Computed values

cubic Ge5Si3 (space group No. 215) / GW (G0W0 from HSE06) / calculated smallest direct gap: 1.146 eV
tetragonal NbZnPt2 (space group No. 123) / r²SCAN+SOC / density of electronic states g(E) within roughly 0.4 eV on either side of the Fermi level: 0.788 states/eV per atom / ΔE_mix vs. P4/mmm NbPt and P4/mmm ZnPt: 250.7 meV atom⁻¹
Ta7Al (space group Cmmm), on the lattice of V7Al / GGA-PBEsol / density of electronic states g(E) within roughly 0.2 eV on either side of the Fermi level: 0.672 states/eV per atom
monoclinic Cs3RbAuI2Cl (space group No. 6) / r²SCAN+D4 / wavenumber of the lowest-lying optical phonon at the Brillouin zone centre (negative if imaginary): 20.52 cm-1 / average electronic part of the relative permittivity: 2.818 / mean long-wavelength refractive index: 1.679
rhombohedral K2CdSnCl6 (space group No. 148) / PET-OMAD-S (machine-learned potential) / B0: 27 GPa
Au2NiSn (space group P4/mmm) / GGA-PBEsol / mean ρ0 × λ over crystal directions: 9.260 10⁻¹⁶ Ω m² / basal-plane ρλ: 9.428 10⁻¹⁶ Ω m² / ρ0 × λ (∥ c): 8.939 10⁻¹⁶ Ω m² / VRH Poisson's ratio: 0.421 / vL (polycrystal): 3.553 km s⁻¹ / S-wave velocity of the polycrystalline material: 1.311 km s⁻¹
rhombohedral Na4RaP2 (space group No. 166) / PET-MAD-S 1.6 (machine-learned potential) / wavenumber of the lowest-lying optical phonon at the Brillouin zone centre (negative if imaginary): 39.49 cm-1
orthorhombic SrO2 (space group No. 71), at 5 GPa / HSE06 hybrid DFT / cell volume per atom: 14.5 Å^3/atom [experimental value: SrO2 (I4/mmm) at ambient pressure: volume = 13.76 Å³/atom (diffraction)]
tetragonal WMo8 (space group No. 139) / GGA-PBEsol (remark: without LO-TO splitting) / highest phonon wavenumber at q = 0 (without LO–TO splitting): 260 cm-1
TaPt2S3Se3 (space group P3m1), -2.4% uniaxial strain along [1-100], other dimensions held / rVV10 (remark: without LO-TO splitting) / highest phonon wavenumber at q = 0 (without LO–TO splitting): 320 cm-1
tetragonal YCuOTe (space group No. 129) / SevenNet-0 (machine-learned potential) (remark: without LO-TO splitting) / highest phonon wavenumber at q = 0 (without LO–TO splitting): 459 cm-1
cubic Hf2RhZn (space group No. 225) / DFT-LDA / density of electronic states g(E) within roughly 0.2 eV on either side of the Fermi level: 0.872 states/eV per atom / average Fermi velocity: 3.800 10⁵ m/s
tetragonal ZrTi2CuO (space group No. 140) / SevenNet-l3i5 (machine-learned potential) / B0: 148 GPa
cubic PtCu3 (space group No. 221), +3% strain along the [110] axis, no transverse cell relaxation / HSE06 hybrid DFT / wavenumber of the lowest-lying optical phonon at the Brillouin zone centre (negative if imaginary): 128.4 cm-1
orthorhombic SrPb4Se2S3 (space group No. 71) / GGA-PBEsol / hole effective mass mh* harmonically averaged over directions: 0.165 m0 / Hill shear modulus: 28.86 GPa / VRH-averaged elastic modulus E: 73.80 GPa / maximum zone-centre phonon frequency ω_max of the modelled cell: 221.0 cm-1 / ΔE_mix vs. Immm SrPb4Se5 and Immm SrPb4S5: 15.64 meV atom⁻¹ / VRH Poisson's ratio: 0.279
orthorhombic CsRb2MgCl5 (space group No. 71), in the CsRb2MgBr5 lattice / PBE0 / calculated smallest direct gap: 6.180 eV